Simulation summary

Calculations on IrZr$_{12}$Sb$_3$ (space group P1) with r²SCAN yield a calculated bandgap of 0.0 eV.

With DD-r²SCANH with spin-orbit coupling, we obtain for RbAgO (space group I4/mmm) a calculated bandgap of 4.0 eV.

With HSE06, we obtain for TiCs$_2$OF$_4$ (space group Pna2$_1$) a calculated bandgap of 6.5 eV.

With HSE06, we obtain for strontium metaantimonate (space group C2/m) a calculated bandgap of 3.8 eV. Experimentally, SrSb2O6 (P-31m) has a band gap of 5.0 eV (powder, optical).

Calculations on Cs2ThO3 (space group P63/mcm) with HSE06 yield a calculated bandgap of 3.7 eV.

Calculations on HfTa3N6 (space group C2/m) with GGA-PBE yield a calculated bandgap of 0.0 eV.

With r²SCAN, we obtain for NiScAsH (space group P$\bar{6}$m2) a calculated bandgap of 0.0 eV.

Calculations on K4ZnPF3 (space group P63/mmc, #194) with HSE06 yield a calculated bandgap of 2.1 eV.

With HSE06, we obtain for KTl4F5 (space group I4/m) a calculated bandgap of 3.9 eV.

Calculations on Zn$_2$TeO$_3$Br$_2$ (space group Pccn) with HSE06 yield a calculated bandgap of 4.5 eV.

With DD-r²SCANH with spin-orbit coupling, we obtain for CdHfC$_3$N$_6$ (space group P$\bar{6}$c2) a calculated bandgap of 4.4 eV.

Calculations on Na5MgSnSb (space group Pmmn) with r²SCAN+rVV10 yield a calculated bandgap of 0.6 eV.